Simulation summary

NaCrO2 (space group I-4) by r2SCAN -> volume 12.4 A^3/atom
BaMgBi2 (space group Imm2, orthorhombic) by r2SCAN -> volume 34.9 A^3/atom
Sc2Bi (space group P4/nmm) by r²SCAN+rVV10 -> volume 24.2 A^3/atom
CoRhGe2 (space group Pmn21) by r2SCAN -> volume 14.2 A^3/atom
Ba2CaUO6 (space group Fm-3m, cubic) by r2SCAN -> volume 16.5 A^3/atom
KBaAg2Te4 (space group P4mm, tetragonal) by r²SCAN+rVV10 -> volume 30.7 A^3/atom
V2Pt (space group P4/nmm, tetragonal) by PBE -> volume 15.0 A^3/atom
LiVN2 (space group I-42d, tetragonal) by r²SCAN+rVV10 -> volume 11.1 A^3/atom
Na2Gd6C3F8 (space group P-3m1, trigonal) by PBE -> volume 15.9 A^3/atom
AlOCl (space group F-43m) by PBE -> volume 16.0 A^3/atom; vs experiment: AlOCl (Pmmn): volume 16.71 Å³/atom (diffraction)
YTi2O4 (space group Cmcm) by r2SCAN -> volume 11.0 A^3/atom
LiLaMn5Ge4 (space group Cmmm, orthorhombic) by r2SCAN -> volume 18.3 A^3/atom